At the GW (G0W0 from r2SCAN) level, beta-sodium aluminum dioxide shows a calculated band-gap energy of 7.38 eV.
According to r2SCAN, harmonic, the calcium zinc oxide Ca3ZnO (Pm-3m, #221) has a frequency of the top phonon branch at Γ at the r2SCAN level, ignoring LO-TO splitting of 287 cm⁻¹, a phonon ω_min (r2SCAN, negative if imaginary, else 0) of -38 cm⁻¹, a lowest zone-center optical phonon frequency from r2SCAN (imaginary modes shown as negative) of 101 cm⁻¹, a highest frequency in the r²SCAN phonon dispersion of 345 cm⁻¹ and a min. cell-doubling phonon freq. (r2SCAN, imaginary as negative) of -38 cm⁻¹.
According to Meep, on r2SCAN+rVV10, the Sc-Mg-Co compound Sc2Mg2Co (I4/mmm, #139) has a wire-grid polarizer extinction ratio at 248 nm of 17.7 dB and a wire-grid transmission for the passed polarisation at 248 nm of 45 %.
At the Boltzmann equation in r2SCAN+rVV10 level, NiAs-type magnesium selenide (P6_3/mmc, #194) shows a wave-like tunneling fraction of the lattice thermal conductivity at 300 K from the Boltzmann transport equation with r2SCAN of 3.00 %, a max-to-min anisotropy ratio of the phonon thermal conductivity at 300 K from r²SCAN BTE calculations of 1.45, a lowest directional κL at 300 K (r2SCAN, phonon BTE) of 4.69 W/(m·K), a mean relative phonon linewidth at 300 K (BTE, r2SCAN) of 2.57 % and an average κ_lat (r2SCAN+vdW, 300 K) of 5.39 W/(m·K).
According to DFT-r2SCAN, the palladium tin antimonide Pd3Sn2Sb (Cmcm, #63) has an E_f of -0.48 eV atom⁻¹.
At the DFT-r2SCAN level, manganese selenogallate (MnGa2Se4) (I-42m, #121) shows a K0 of 41 GPa. In the lab, MnGa2Se4 (low-pressure tetragonal phase, I-4) shows a bulk modulus of 44 GPa (high-pressure X-ray diffraction).
According to DFT-r2SCAN, ordered AgIn0.5Al0.5SeS (C2, #5) has a crystallographic density Dx of 4.91 g/cm^3, an energy above the lowest-energy combination of other phases of 37 meV/atom and a cohesive energy of 3.52 eV atom⁻¹.
According to DFT-r2SCAN, InMg2AsN4 (Pmn2_1, #31) has a K0 of 143 GPa.
At the r2SCAN+U level, V4O13P2 (P1, #1) shows a total magnetic moment per atom of 0.21 μ_B/atom.
According to r2SCAN+rVV10, InLiTeS (I2_12_12_1, #24) has a phonon thermal conductivity κph in the direction where it is highest, from the Boltzmann equation with r2SCAN at 300 K of 5.18 W/(m·K).
According to DFT-HSE06, the bismuth tantalum oxide Bi4Ta2O11 (P-1, #2) has an ion-clamped dielectric constant of 5.20, a wavenumber of the lowest optical phonon at the Γ point of 43 cm⁻¹ and a top of the phonon spectrum at Γ with the LO–TO correction applied of 917 cm⁻¹.
At the Meep, on r2SCAN+rVV10 level, Sc5SiTe4 (I4/m) shows a wire-grid polarizer extinction ratio at 193 nm of 23.7 dB and a wire-grid transmission for the passed polarisation at 193 nm of 28 %.